Simulation summary

## Li4P2O8·4H2O in P21/c
r²SCAN+rVV10 results
incompressibility: 44 GPa

## TiCoRuAl in F4̄3m, cubic
r²SCAN results
incompressibility: 216 GPa

## Mg3FeO4 in Pm-3m
r²SCAN+U results
incompressibility: 170 GPa
measured: Mg3FeO4 (alloy, Fm-3m): bulk modulus = 162 GPa (X-ray diffraction in a diamond anvil cell at 300 K)

## CaFe₂As₂ in I4/mmm, tetragonal
r²SCAN results
incompressibility: 62 GPa